Computed values

Crystal & Symmetry & System & Method & Remark & Result & expt. \\
\hline
InNbO$_4$ (indium niobate) & P$\bar{4}$m2, no. 115 & - & DFT-PBE & - & m$_h$* (harmonic average over directions) 1.596 m_0 & - \\
Mn$_2$FePtNi$_{12}$ & Pmmm, no. 47 & +1% biaxial strain in the (010) plane & DFT-PBEsol & - & total magnetic moment per atom 1.05 μB per atom & - \\
perovskite BaZrS3 & Pnma & -3% biaxial strain in the (010) plane & PET-OMat-S (machine-learned potential) & - & atomic volume 24.6 Å3/atom & - \\
Nb$_2$CN & P4/mmm, no. 123 & - & DFT-r2SCAN & doubtful & density of electronic states g(E) within roughly 0.4 eV on either side of the Fermi level 0.457 states/eV per atom & - \\
GeS (germanium monosulfide) & - & free-standing 2D crystal & DFT-PBEsol & - & mean nearest-neighbor separation 2.379 angstrom; separation of the outermost nuclei along the surface normal 2.407 angstrom; cell parameter a 3.752 angstrom; cell length b 3.981 angstrom; mean bond length between the S site and its 3 nearest neighbours 2.471 angstrom & - \\
L10 AuCu & P4/mmm & -2% biaxial strain in the (001) plane & EAM (force field) & doubtful: it relaxed to a cell whose proportions differ from the given one's by over 8% & atomic volume 14.4 Å3/atom & unstrained AuCu (P4/mmm): volume 14.39 Å³/atom (diffraction) \\
Sc$_3$TiN$_4$ & Pm$\bar{3}$m, no. 221 & - & SevenNet-0 (machine-learned potential) & without LO-TO splitting & maximum zone-center phonon frequency (no LO-TO splitting) 439 1/cm & - \\
2H-SnS2 & P-3m1 & +2% uniaxial strain along [1-100] & PBE+D3(BJ) & - & mean transverse strain ε$_{trans}$ -0.575 % & - \\
XA-type Cr$_2$CoAl & - & - & DFT-PBE & doubtful & density of electronic states g(E) within roughly 0.2 eV on either side of the Fermi level 0.837 states/eV per atom; average Fermi velocity 1.633 10⁵ m/s & - \\
NiPtFe$_2$B$_2$ & Fmm2, no. 42 & - & DFT-PBE & - & enthalpy of formation -0.16 eV per atom & - \\
MgSb$_2$O$_6$ (magnesium antimonate) & P$\bar{4}$2$_1$m, no. 113 & - & MACE-MPA-0 (machine-learned potential) & - & atomic volume 12.0 Å3/atom & MgSb2O6 (P42/mnm): volume 10.97 Å³/atom (diffraction) \\
Mg$_2$CdZnO$_4$ & C2/m, no. 12 & -2% biaxial strain in the (100) plane & CHGNet 0.3.0 (machine-learned potential) & - & atomic volume 10.7 Å3/atom & - \\
Ca$_6$MgTl & R$\bar{3}$m, no. 166 & -3% biaxial strain in the (0001) plane & rev-vdW-DF2 & - & density of electronic states g(E) within roughly 0.2 eV on either side of the Fermi level 0.790 states/eV per atom & - \\
Ga$_2$AlAs$_2$Sb & Cm, no. 8 & - & DFT-HSE06 & - & calculated band gap E$_g$ 1.15 eV & - \\
MgBi2SnO6 & Cm & at 2.5 GPa & optB86b-vdW & - & calculated minimum direct band gap 3.036 eV & - \\
cubic diamond (carbon) & - & +2% biaxial strain in the (110) plane & GFN1-xTB (tight binding) & without LO-TO splitting & maximum zone-center phonon frequency (no LO-TO splitting) 1300 1/cm & unstrained C (diamond, Fd-3m): highest zone-centre phonon 1332 cm⁻¹ (single crystal, T2g, Raman) \\